Ba6Co11Ga2O26 (P-3m1): calculated and measured properties

Volume
- lab: 11.58 Å³/atom (diffraction)
- calculated, r2SCAN+U: 11.73 Å³/atom